Calculated properties

r2SCAN+rVV10 gives Sc₄InN₅ [C2/m, No. 12] a volume of 12 Å3/atom.

DFT-LDA gives InSc₂AlO₆ [R3, No. 146] a volume of 11 Å3/atom.

DFT (PBEsol) predicts that body-centered cubic Rb has a volume of 85 Å3/atom. Experiment gives Rb (Im-3m) a volume of 88.14 Å³/atom (77 K, diffraction).

DFT (PBE) predicts that Sn₃SiS₈ [Pmmm, No. 47] has a volume of 23 Å3/atom.

PET-OMAD-S (machine-learned potential) gives zinc-blende AlN a volume of 10 Å3/atom. Experiment gives AlN (P63mc) a volume of 10.43 Å³/atom (diffraction).

SCAN gives wurtzite GaN a volume of 11 Å3/atom. Measurements on GaN (P63mc) find a volume of 11.52 Å³/atom (diffraction).

DFT (PBE) gives trigonal Te [P3₁21, No. 152] a volume of 35 Å3/atom. Experiment gives Te (P3121) a volume of 34.00 Å³/atom (diffraction).

PET-OMat-S (machine-learned potential) gives PbAlAsSe [P4/mmm, No. 123] a volume of 25 Å3/atom.